Calculated properties

We ran r2SCAN on Ag2 Al1 Ga2 H1 O6 [P2₁/m, no. 11] and found that its bulk modulus is 148 GPa. We ran r2SCAN on Al1 N1 Zr2 [Cmcm, no. 63] and found that its bulk modulus is 156 GPa. When α-Bi₂O₂(SeO₃) [Aem2, no. 39] is calculated with r2SCAN+rVV10, the bulk modulus is 51 GPa. When La3 Mg2 Se6 Te2 Y1 [P2₁/c, no. 14] is calculated with r2SCAN, the bulk modulus is 29 GPa. We ran PBEsol on B8 Bi1 Hf5 Tl1 [P3m1, no. 156] and found that its bulk modulus is 125 GPa. We ran r2SCAN on pentavanadium trisilicide (V₅Si₃) [I4/mcm, no. 140] and found that its bulk modulus is 208 GPa. We ran r2SCAN+rVV10 on ε-bismuth oxide and found that its bulk modulus is 36 GPa. When Bi2O3 (alpha, monoclinic, P21/c) is measured, the bulk modulus is 85.4 GPa (powder, 300 K, high-pressure synchrotron XRD). When TiPt6Sn [P4/mmm] is calculated with r2SCAN, the bulk modulus is 234 GPa.